First-principles data

| crystal | space group | case | method | remark | result | measured |
|---|---|---|---|---|---|---|
| orthorhombic TiHf2NbO8 | Cmmm | - | WC | - | calculated Eg 0.0 eV | - |
| orthorhombic HfNiGe2Si2 | F222 | - | GGA-PBEsol | - | N(E) within ~0.2 eV of EF 0.569 states/eV per atom | - |
| tetragonal CeAgSb2 | P4/nmm | - | GGA-PBEsol | - | volume per atom 24 Å^3/atom | volume = 25.53 Å³/atom (diffraction) |
| rhombohedral ordered Mg0.5Cd0.5SnO3 | R3 | - | SevenNet-0 (machine-learned potential) | without LO-TO splitting | highest-frequency Γ mode without LO–TO splitting 583 1/cm | - |
| V2AsO5 | I41/amd | - | r2SCAN meta-GGA | - | calculated k-mesh bandgap (can be wider than the actual bandgap, values under 0.1 eV given as 0) 0.00 eV | - |
| rhombohedral FeVO3 | R3c | - | r2SCAN meta-GGA | - | N(E) within ~0.2 eV of EF 0.365 states/eV per atom; spin polarization near EF -100 %; largest local magnetic moment (spin contribution) 3.701 Bohr magnetons | - |
| zinc-blende GaN | - | - | GGA-PBEsol | - | calculated direct band gap 1.727 eV | band gap = 3.23 eV (cubic, 300 K) |
| WS2 | - | isolated sheet | GGA-PBE | - | CBM effective mass 0.31 m_0 | - |
| rhombohedral SrCo2HfO6 | R-3c | - | PBE+U | - | volume per atom 15 Å^3/atom | - |
| cubic PbSrTi2O6 | Fm-3m | - | PBEsol0 | - | calculated Eg 3.8 eV | Pb0.5Sr0.5TiO3 (alloy): optical gap = 3.55 eV (film) |
| B2 NiTi | - | - | DFT-LDA | - | N(E) within ~0.2 eV of EF 1.437 states/eV per atom; mean Fermi speed 3.320 10⁵ m/s | - |
| HfSiC2 | R3m | +2% biaxial strain in the (0001) plane | rev-vdW-DF2 | - | volume per atom 14 Å^3/atom | - |
| orthorhombic ErHfC4 | Pmmm | - | GGA-PBEsol | - | E_f 0.1 eV atom⁻¹ | - |
| cubic AgMo3 | Pm-3m | - | GGA-PBE | - | density ρ 10.31 g/cm^3; mean nearest-neighbor separation 2.825 Å; a-axis length 3.995 Å; mean distance between the molybdenum site and the 12 closest atoms 2.825 Å | - |
| orthorhombic SnC2O6 | C222 | - | GGA-PBE | - | calculated direct band gap 2.257 eV | - |
| Sn3Sb2 | Pn-3m | -1% biaxial strain in the (001) plane | PET-OMat-S (machine-learned potential) | - | volume per atom 36 Å^3/atom | - |
| rhombohedral ordered Ge0.25Si0.75 | R3m | P = 2 GPa | DFT-LDA | without LO-TO splitting | highest-frequency Γ mode without LO–TO splitting 514 1/cm | Ge0.25Si0.75 (diamond-type random alloy, Fd-3m): highest zone-centre phonon = 502 cm⁻¹ (film, 300 K, Raman scattering) |
| tetragonal BaH2GeO4 | I-42d | - | GGA-PBEsol | - | volume per atom 13 Å^3/atom | - |
| trigonal ordered Cd0.8Hg0.2Te | P3m1 | - | Stillinger-Weber (force field) | - | min. optical phonon freq. at Γ (imag. as negative) 14.31 1/cm | - |
| tetragonal Mg2Cu3O5 | I-4m2 | - | GGA-PBEsol | - | volume per atom 11 Å^3/atom | - |
| rhombohedral RbLaS2 | R-3m | under uniaxial strain of -1.6% in the [0001] direction | r2SCAN meta-GGA | - | mh* (harmonic average over directions) 0.731 m_0 | - |
| orthorhombic ordered GaP0.25As0.75 | Amm2 | cell parameters taken from In4PAs3 | PET-MAD-S 1.6 (machine-learned potential) | - | bulk modulus 25 GPa | - |
| HfZrTi2O8 | C2/m | - | WC | doubtful: it includes the strain energy of another functional's geometry | E_f -3.4 eV atom⁻¹ | - |
| TiTaS4 | P-6m2 | at 0.5 GPa | GGA-PBEsol | - | N(E) within ~0.2 eV of EF 0.531 states/eV per atom | - |